{"formula": "Na4Mg2CrSiO8", "sg": "P1", "xc": "r²SCAN+U", "remark": "the magnetic order is undecided", "largest atomic moment [μB]": 1.53, "magnetisation [T]": 0.11, "lead of parallel spins over the best other order [meV per magnetic atom]": 0.0}
{"formula": "PdFe2", "sg": "Immm", "xc": "r2SCAN", "largest atomic moment [μB]": 3.11, "magnetisation [T]": 1.87, "size of the spin polarisation at Fermi level [%]": 62, "lead of parallel spins over the best other order [meV per magnetic atom]": 11}
{"formula": "ZnCdCu4O8", "sg": "F-43m", "xc": "r2SCAN", "largest atomic moment [μB]": 1.02, "magnetisation [T]": 0.62, "lead of parallel spins over the best other order [meV per magnetic atom]": 6}
{"formula": "Mn2BaGe2", "sg": "I4/mmm", "xc": "r2SCAN", "largest atomic moment [μB]": 3.92, "magnetisation [T]": 0.00, "size of the spin polarisation at Fermi level [%]": 0.00, "lead of parallel spins over the best other order [meV per magnetic atom]": -92, "measured": "ordered moment = 3.6 μB (for Mn, roughly, at 2 K, by neutron diffraction)"}
{"formula": "WVTa2Se6", "sg": "P6_322", "xc": "r2SCAN", "remark": "the magnetic order is undecided", "largest atomic moment [μB]": 2.36, "magnetisation [T]": 0.00, "lead of parallel spins over the best other order [meV per magnetic atom]": -1}
{"formula": "MoLaK2O5", "sg": "Pnma", "xc": "r2SCAN", "largest atomic moment [μB]": 0.40, "magnetisation [T]": 0.00, "lead of parallel spins over the best other order [meV per magnetic atom]": -14}
{"formula": "FeMo2O4", "sg": "I41/amd", "xc": "r²SCAN+U", "remark": "the magnetic order is undecided", "largest atomic moment [μB]": 3.37, "magnetisation [T]": 0.00}
{"formula": "Cr2B3", "sg": "Cmcm", "xc": "r2SCAN", "largest atomic moment [μB]": 1.70, "magnetisation [T]": 0.00, "size of the spin polarisation at Fermi level [%]": 0.00}
{"formula": "V3Nb4AlO16", "sg": "Pmm2", "xc": "r²SCAN+U", "largest atomic moment [μB]": 1.52, "magnetisation [T]": 0.00, "lead of parallel spins over the best other order [meV per magnetic atom]": -2}
{"formula": "Y4CON2", "sg": "R-3m", "xc": "PBEsol", "remark": "the magnetic order is undecided", "largest atomic moment [μB]": 0.29, "magnetisation [T]": 0.02, "size of the spin polarisation at Fermi level [%]": 26, "lead of parallel spins over the best other order [meV per magnetic atom]": 0.0}
{"formula": "VAl3O6", "sg": "R3", "xc": "r²SCAN+U", "largest atomic moment [μB]": 1.53, "magnetisation [T]": 0.00, "lead of parallel spins over the best other order [meV per magnetic atom]": -2}
{"formula": "Ti4Ta5O", "sg": "Immm", "xc": "r2SCAN", "remark": "the magnetic order is undecided", "largest atomic moment [μB]": 0.31, "magnetisation [T]": 0.00, "size of the spin polarisation at Fermi level [%]": 0.00, "lead of parallel spins over the best other order [meV per magnetic atom]": -3}
{"formula": "VCrMgF6", "sg": "Pmn2_1", "xc": "r2SCAN", "largest atomic moment [μB]": 3.13, "magnetisation [T]": 0.00, "lead of parallel spins over the best other order [meV per magnetic atom]": -22}
{"formula": "NiPb2TeO6", "sg": "C2/m", "xc": "HSE06", "largest atomic moment [μB]": 1.74, "magnetisation [T]": 0.00, "lead of parallel spins over the best other order [meV per magnetic atom]": -13}
{"formula": "Ga2Zn2Co4Mn7V", "sg": "P-42m", "xc": "r2SCAN", "largest atomic moment [μB]": 3.48, "magnetisation [T]": 0.24, "size of the spin polarisation at Fermi level [%]": 75}
{"formula": "FeAsO4 (ferric arsenate)", "sg": "P2/c", "xc": "r²SCAN+U", "largest atomic moment [μB]": 3.99, "magnetisation [T]": 0.00, "lead of parallel spins over the best other order [meV per magnetic atom]": -22.6, "measured": "FeAsO4 (P21/c): ordered moment = 4.01 μB (for Fe, 4.2 K, time-of-flight neutron powder diffraction)"}
{"formula": "Al3Mn4Si5", "sg": "P4mm", "xc": "r2SCAN", "remark": "the magnetic order is undecided", "largest atomic moment [μB]": 1.07, "magnetisation [T]": 0.00, "size of the spin polarisation at Fermi level [%]": 0.00, "lead of parallel spins over the best other order [meV per magnetic atom]": 0.0}
{"formula": "W4PCl11", "sg": "C2/m", "xc": "r²SCAN+U+rVV10", "largest atomic moment [μB]": 1.75, "magnetisation [T]": 0.00, "lead of parallel spins over the best other order [meV per magnetic atom]": -212}
{"formula": "SrOs3RhB4", "sg": "Pc", "xc": "r2SCAN", "remark": "the magnetic order is undecided", "largest atomic moment [μB]": 0.07, "magnetisation [T]": 0.03, "size of the spin polarisation at Fermi level [%]": 1, "lead of parallel spins over the best other order [meV per magnetic atom]": 0.0}
{"formula": "MgCu7Ge8O24", "sg": "P2/m", "xc": "PBEsol", "largest atomic moment [μB]": 0.56, "magnetisation [T]": 0.00, "lead of parallel spins over the best other order [meV per magnetic atom]": -68}
{"formula": "VGa2O4", "sg": "Imma", "xc": "r2SCAN", "largest atomic moment [μB]": 2.08, "magnetisation [T]": 0.00, "size of the spin polarisation at Fermi level [%]": 0.00, "lead of parallel spins over the best other order [meV per magnetic atom]": -115}
{"formula": "Rh2GaFe2LiO8", "sg": "P4_32_12", "xc": "r²SCAN+U", "largest atomic moment [μB]": 3.74, "magnetisation [T]": 0.00, "lead of parallel spins over the best other order [meV per magnetic atom]": -19}
{"formula": "BaCoS2O8", "sg": "R-3", "xc": "HSE06", "remark": "the magnetic order is undecided", "largest atomic moment [μB]": 2.68, "magnetisation [T]": 0.23, "lead of parallel spins over the best other order [meV per magnetic atom]": 0.0}
{"formula": "NiCu2O4", "sg": "C2/c", "xc": "r²SCAN+U", "largest atomic moment [μB]": 1.68, "magnetisation [T]": 0.00, "lead of parallel spins over the best other order [meV per magnetic atom]": -12}